DFT results

NbMoSe4 (space group Cm)
functional: rVV10
volume per atom: 21.9 A^3/atom

Ag2AlMg (space group Fm-3m)
functional: r2SCAN
volume per atom: 16.8 A^3/atom

AlO4ScZn (space group Imma)
functional: r2SCAN
volume per atom: 10.6 A^3/atom

WZ gallium(III) arsenide
functional: LDA
volume per atom: 22.4 A^3/atom
experimental value: GaAs (F-43m): volume = 22.59 Å³/atom (diffraction)

CdHg2Te3 (space group Imm2)
functional: PBEsol
volume per atom: 34.5 A^3/atom

Cr3MnSi4 (space group R3)
functional: MACE-MPA-0 (machine-learned potential)
volume per atom: 12.4 A^3/atom

C2SiW (space group P3m1), ordering with P3m1 symmetry, 38% of pairs unlike
functional: PET-OMat-S (machine-learned potential)
volume per atom: 11.7 A^3/atom

Hg2SSe (space group R3m)
functional: MACE-MPA-0 (machine-learned potential)
volume per atom: 29.1 A^3/atom

AgLa3S7Si (space group P63), -0.75% strain applied along the [0001] axis
functional: PBEsol
volume per atom: 22.0 A^3/atom
experimental value: unstrained AgLa3S7Si (P63): volume = 22.67 Å³/atom (293 K, diffraction)

antiperovskite CCo3Sn, nonmagnetic calculation
functional: SCAN
volume per atom: 10.9 A^3/atom

rock-salt tin monotelluride, +0.75% (0001) biaxial strain
functional: PET-OMat-S (machine-learned potential)
volume per atom: 33.0 A^3/atom
experimental value: unstrained SnTe (Fm-3m): volume = 31.45 Å³/atom (diffraction)

Cl6PRbSn2 (space group P4/mmm)
functional: PET-OMAD-S (machine-learned potential)
volume per atom: 30.0 A^3/atom

CdHgSTe (space group R3m), 2 GPa
functional: PBE+D3(BJ)
volume per atom: 28.9 A^3/atom

4H-germanium, +3% (10-10) biaxial strain
functional: PET-MAD-S 1.6 (machine-learned potential)
volume per atom: 24.1 A^3/atom
experimental value: unstrained Ge (Fd-3m): volume = 22.63 Å³/atom (diffraction)

AlGa2P3 (space group I-4m2), -1% (110) biaxial strain
functional: PBEsol
volume per atom: 20.0 A^3/atom

AsGaIn2Li4 (space group R-3m), +1.6% strain applied along the [11-20] axis
functional: PBE
volume per atom: 18.4 A^3/atom

In4Pt (space group Im-3m)
functional: SevenNet-0 (machine-learned potential)
volume per atom: 25.7 A^3/atom

L12 In3Sc
functional: optB86b-vdW
volume per atom: 22.7 A^3/atom
experimental value: volume = 22.18 Å³/atom (diffraction)

As4CoEr2Ni6 (space group Pmn21)
functional: PBE
volume per atom: 14.5 A^3/atom

Ge5S3Te2 (space group R-3m)
functional: SevenNet-l3i5 (machine-learned potential)
volume per atom: 22.9 A^3/atom

Sc4O3S3 (space group P2/m), at 12 GPa
functional: PBEsol
volume per atom: 13.8 A^3/atom

BiEu3P (space group P-6m2)
functional: PET-OMat-S (machine-learned potential)
volume per atom: 40.0 A^3/atom

orthorhombic silicon(IV) sulfide (space group Ibam)
functional: r²SCAN+D3(BJ)
volume per atom: 24.3 A^3/atom
experimental value: volume = 24.65 Å³/atom (diffraction)

HfNb2O8Zr (space group Amm2), +2% (001) biaxial strain
functional: PBEsol
volume per atom: 10.9 A^3/atom